Benchmark for C4H8N2O6U (C2/c)

Volume
- calculated, r²SCAN+rVV10: 9.69 Å³/atom
- measured: 10.05 Å³/atom (193 K, diffraction)